Benchmark for RbNa5Be8O11 (P-1)

### Volume
| source | value | notes |
|---|---|---|
| measured | 10.89 Å³/atom | diffraction |
| r2SCAN meta-GGA | 10.74 Å³/atom | calculated |